indium selenobromide (R3m)
functional: HSE06
average volume per atom: 32.4 Å3/atom

plumbic bromide (C2/m)
functional: r²SCAN
average volume per atom: 38.0 Å3/atom

S4Sr3Yb (Pm-3m)
functional: r²SCAN
magnetization M: 0.00 μB per atom

AgCs3O (P63/mmc)
functional: DD-r2SCANH with spin-orbit coupling
DD-r²SCANH direct–fundamental gap difference Eg,dir − Eg: 0.04 eV

BaNb4O6 (P4/mmm)
functional: r²SCAN
solar absorption efficiency of a flat surface: 59 %
T_vis (daylight, 200 nm thick film): 0.0 %

ordered Rb0.75K0.25Te (P-6m2)
functional: r²SCAN
mass per unit volume: 3.55 g/cc
decomposition energy (negative if stable): 6 meV per atom
E_coh per atom: 2.54 eV/atom

BrC2ILu2 (Cm)
functional: r2SCAN+rVV10, for the best-conducting or the mean polarisation
lowest plasmon energy ħω_p (highest-conductivity or averaged polarization): 2.42 eV

SrLaCuS3 (Pnma)
functional: HSE06
calculated Eg: 2.03 eV
expt.: SrLaCuS3 (alloy, Pnma): band gap = 1.86 eV (diffuse reflectance)